Simulation summary

an α-hafnium metal(11-20) slab (4.8 Å film) was studied in r2SCAN meta-GGA (remark: doubtful: it includes the strain energy of another functional's geometry), where its surface energy σ equals 2.0 J m-2. Within HSE06 hybrid DFT, a rhombohedral YAgF4(11-20) slab in R-3m (7.9 Å film) is found to have an EA of 2.9 eV. jacutingaite (Pt2HgSe3) was studied in DFT-LDA, where its density of states within about 0.4 eV of the Fermi energy equals 0.185 states/eV per atom. hexagonal GaAl2N3 in P6_3mc was studied in DFT-LDA, where its calculated width of the largest electronic gap close to EF equals 3.036 eV and its calculated highest occupied to lowest unoccupied eigenvalue gap equals 3.036 eV. Measurements on GaAl2N3 (alloy, P63mc) find a band gap of 4.87 eV (film, optical transmittance and reflectance). Within PBEsol+D3(BJ), the V_Te⁰ defect (next to 1 Bi and 2 Sb) in a sheet of Bi2InSbTe6 (20-atom cell) (remark: doubtful) is found to have an E_vac − E_VBM of 4.7 eV. The (10-10) surface of w-BN in P63mc (6.6 Å film) was studied in vdW-DF2, where its EA equals 1.5 eV. In experiments on BN (cubic, F-43m), the electron affinity is -0.3 eV. a trigonal In2CS(11-20) slab in P3m1 (5.7 Å film) was studied in rSCAN (remark: doubtful: it includes the strain energy of another functional's geometry), where its surface energy σ equals 0.9 J m-2. A neutral N vacancy (next to 2 Hf, 3 Ti and 1 Zr) in HfZrTi2N4 in I-4m2 (32-atom cell) was studied in r2SCAN meta-GGA, where its density of states within about 0.4 eV of the Fermi energy equals 0.412 states/eV per atom. a C49 titanium disilicide(001) slab (5.3 Å film) was studied in PW91, where its work function equals 4.5 eV. In the lab, TiSi2 (Fddd) shows a work function of 3.95 eV. Within DFT (PBE), C substituting for N (site 1 of 3) in Ga5AlN6 in P31m (16.7% C) is found to have a cell parameter a of 5.565 Å, a c of 5.289 Å, an avg. dopant–NN distance (4 neighbors) of 1.980 Å and a volume change per atom of 2.181 %. a corundum-type dititanium trioxide(0001) slab in R-3c (7.0 Å film) was studied in DFT (PBE), where its work function equals 3.2 eV. In the lab, Ti2O3 (R-3c) shows a work function of 3.9 eV (single crystal, (10-12) face, UHV cleaved). Within DFT (PBEsol), the (110) surface of MnCoB4 in Pmm2 (7.1 Å film) is found to have a density of states within about 0.2 eV of the Fermi energy of 0.426 states/eV per atom. Within r2SCAN meta-GGA, HfTi2VO8 in Cm is found to have a ΔHf of -3.3 eV atom⁻¹. Within HSE06@PBE, an orthorhombic SnSi2Ge3(010) slab in Imm2 (6.1 Å film, hydrogen-capped) is found to have an E_vac − E_VBM of 4.6 eV. The V_Hf⁰ defect (site 4 of 4) in trigonal Hf4S2Se3Te3 in P3m1 (36-atom cell) was studied in r²SCAN+rVV10, where its density of states within about 0.4 eV of the Fermi energy equals 0.135 states/eV per atom. a rhombohedral InAlO3(11-20) slab in R3c (5.2 Å film) was studied in PBEsol+D3, where its EA equals 4.8 eV. The (010) surface of BaSrCuO3 in Imm2 (4.0 Å film) was studied in DFT-LDA, where its work function equals 3.1 eV. Within DFT-LDA, a two-dimensional (2D) nanosheet of Cr4SO3Br4 is found to have a magnetization M of 1.0 μB/atom. Within DFT (PBE), orthorhombic Sc3CdAg2Sn3 in Amm2 is found to have an atomic volume of 22 Å3/atom. The Pt_Se⁰ defect (site 8 of 8) in triclinic ordered PtS0.4Se1.6 in P1 (30-atom cell) was studied in rev-vdW-DF2, where its density of states within about 0.4 eV of the Fermi energy equals 0.191 states/eV per atom. GaAl3As4 in Cm was studied in DFT-LDA, where its cell parameter a equals 14.78 Å, its b-axis lattice constant equals 3.977 Å, its c equals 6.883 Å, its crystallographic density Dx equals 4.175 g/cm³, its mean distance to the closest neighbouring atom equals 2.437 Å and its angle β between the conventional lattice vectors a and c equals 117.7 degrees. rhombohedral manganese metatitanate in R3c was studied in DFT (PBEsol), where its cell parameter a equals 5.101 Å and its c equals 13.81 Å. In experiments on it, a = 5.205, c = 13.7 Å (LiNbO3 structure (MnTiO3 II)). Within PET-OMat-S (machine-learned potential), trigonal InAl2As2Sb in P3m1 is found to have an elastic constant C44 of 29.01 GPa, a polycrystalline Poisson's ratio ν (Hill average) of 0.265 and a hardness (Vickers, empirical estimate) of 4.399 GPa. a trigonal MoCrC2(10-10) slab in P-3m1 (4.9 Å film) was studied in PBE+D2 (remark: doubtful: it includes the strain energy of another functional's geometry), where its surface energy σ equals 3.0 J m-2. Within DFT-LDA, a rhombohedral Li2NbBiO6(11-20) slab in R-3 (10.5 Å film) (remark: doubtful: it includes the strain energy of another functional's geometry) is found to have a surface energy σ of 1.3 J m-2. Within DFT (PBEsol), the V_Ti⁰ defect in trigonal Ti3Co3GeSi2 in P31m (27-atom cell, from the pure elements) is found to have an energy of formation of 3.2 eV. Within PBE+D3(BJ), the Nb_W defect in trigonal ordered W0.5Mo0.5Se2 in P-3m1 (25% Nb) is found to have a calculated highest occupied to lowest unoccupied eigenvalue gap of 0.000 eV. Within MACE-MPA-0 (machine-learned potential), orthorhombic lithium orthogermanate in Cmcm is found to have a ΔHf of -2.1 eV atom⁻¹. A neutral In vacancy in Sc3InN4 in Pmmm (32-atom cell) was studied in DFT-LDA (remark: doubtful: the moment doesn't fit the electron count, so bands are partly filled on this k-mesh), where its M_tot per cell equals 1.594 μ_B and its max. atomic spin moment ms equals 0.147 μ_B. Within DFT (PBEsol), the Sn_Al defect (site 1 of 2) in rhombohedral ScInAl2O6 in R3 (1 in 8) (remark: doubtful: it includes the strain energy of another functional's geometry) is found to have a substitution energy of 5.8 eV. monoclinic zinc tin trioxide in C2/m was studied in DFT (PBEsol), where its closest atom–atom distance equals 1.910 Å. Within DFT (PBE), Cu substituting for Cd in CdMgS2 in P3m1 (1 in 9) is found to have a M_tot per cell of 1 μ_B and a max. atomic spin moment ms of 0.362 μ_B.